Task: estimate the HSE06 result for Te₅Se(1 0 0) (C2) (11.8 Å thick layer).
Answer: calculated energy gap 1.1 eV

Task: estimate the LDA result for Ni₂GeSi(0 1 0) (Pmn2₁) (16.2 Å thick layer).
Answer: calculated energy gap 0.0 eV

Task: estimate the PBE0@PBE result for W3MoS7Te (Cm).
Answer: calculated energy gap 2.0 eV

Task: estimate the LDA result for In₂Ga₂AlP₅(112̄0) (R3m) (8.0 Å thick layer).
Answer: calculated energy gap 1.3 eV

Q: What does r2SCAN give for a film with its surfaces parallel to the (100) planes of Ti₂BC (roughly 9 angstroms thick, using the ordered phase's crystallographic axes)?
A: The calculated energy gap is 0.0 eV.

Q: What does PBEsol give for the (100) surface of orthorhombic ZnGeN2 (Pna21) (13.8 Å film)?
A: The calculated energy gap is 1.0 eV.
Experimentally, bulk ZnGeN2 (beta-NaFeO2-type orthorhombic, Pna21) has a band gap of 3.4 eV (powder, UV-vis diffuse reflectance).

Task: estimate the revPBE result for δ-CsPbI₃.
Answer: calculated energy gap 2.6 eV

Task: estimate the PBE+D3 result for the (1 1 0) surface plane of stishovite (SiO₂) (P4₂/mnm) (9.0 Å thick layer).
Answer: calculated energy gap 3.4 eV
Experiment gives bulk SiO2 (P42/mnm) an optical gap of 8.75 eV (single crystal, 290 K, optical absorption threshold).

Q: What does PBEsol give for WZ GaAs(112̄0) (6.0 Å thick layer)?
A: The calculated energy gap is 0.8 eV.
Experimentally, bulk GaAs (phase not stated) has a band gap of 1.43 eV (E0 gap).

Q: What does PBE give for Nb6CN2 (P-31m)?
A: The calculated energy gap is 0.0 eV.

Q: What does PBE0@PBE give for the (010) surface of Cd3HgZnTe5 (Cm) (4.5 Å film)?
A: The calculated energy gap is 3.3 eV.

Task: estimate the PBE0@PBE result for an atomically thin sheet of epsilon-MoO₃ (1L nanosheet).
Answer: calculated energy gap 3.9 eV
When bulk MoO3 (α, Pnma) is measured, the band gap is 3.1 eV.

Task: estimate the HSE06 result for BaSrCuO₃(1 0 0) (Pmmn) (7.4 Å thick layer).
Answer: calculated energy gap 0.0 eV

Q: What does PBE0@PBE give for Li₃Cl₂I(1 1 0) (I4/mmm) (13.7 Å thick layer)?
A: The calculated energy gap is 6.4 eV.

Task: estimate the PBE result for VB (Fm3̄m).
Answer: calculated energy gap 0.0 eV
Experimentally, VB (Cmcm) has a band gap of 0 eV (metallic, no gap).

Q: What does PBEsol give for ferroelectric LiTaO₃(112̄0) (R3c) (10.3 Å thick layer)?
A: The calculated energy gap is 3.5 eV.
When bulk LiTaO3 (R3c) is measured, the band gap is 4.7 eV.

Q: What does HSE06 give for InGaAlAs₃(112̄0) (P3m1) (6.2 Å thick layer)?
A: The calculated energy gap is 1.0 eV.

Task: estimate the r2SCAN result for Heusler TiFe2Sn (Fm-3m).
Answer: calculated energy gap 0.4 eV

Q: What does AM05 give for InGaAsSb(112̄0) (P3m1) (4.3 Å thick layer)?
A: The calculated energy gap is 1.5 eV.

Task: estimate the PBE result for Pd₂Ni₃ (I4/mmm).
Answer: calculated energy gap 0.0 eV

Q: What does PBE give for Sc₄AlInN₆ (C2/m)?
A: The calculated energy gap is 0.9 eV.

Q: What does r2SCAN give for an atomically thin sheet of W₂MoTe₄Se₂?
A: The calculated energy gap is 1.2 eV.

Q: What does HSE06@PBE give for the (11-20) surface of MgZn2S2Se (P3m1) (5.9 Å film)?
A: The calculated energy gap is 3.5 eV.

Task: estimate the r2SCAN result for cubic SbNa₃(1 1 0) (5.3 Å thick layer).
Answer: calculated energy gap 0.6 eV
In experiments on SbNa3 (hexagonal, Na3As type, P63/mmc), the band gap is 1.1 eV (n-type).

Q: What does PBE+D3(BJ) give for WS3 (P4/ncc)?
A: The calculated energy gap is 0.8 eV.

Task: estimate the PBEsol result for LiSbTe₂(112̄0) (P3̄m1) (6.4 Å thick layer) (remark: doubtful: the gap is so narrow that the bands may be crossed or inverted).
Answer: calculated energy gap 0.1 eV

Q: What does LDA give for a sheet of WSeTe (Pnnm) (2 layers)?
A: The calculated energy gap is 1.1 eV.

Q: What does HSE06 give for SnBiSbTe4 (R3m)?
A: The calculated energy gap is 0.5 eV.

Q: What does HSE06@PBE give for theta-Al₂O₃?
A: The calculated energy gap is 6.3 eV.
Experiment gives it a band gap of 7.4 eV (θ).

Task: estimate the PBE+D3 result for an atomically thin sheet of Bi₂SSeTe (R3m) (1L nanosheet).
Answer: calculated energy gap 1.3 eV

Q: What does PW91 give for monoclinic Ni₃Se₄?
A: The calculated energy gap is 0.0 eV.
Measurements on it find a band gap of 0 eV (metallic, no gap).

Task: estimate the HSE06@PBE result for the (010) surface of SnSiO4 (Cmmm) (12.9 Å film).
Answer: calculated energy gap 3.3 eV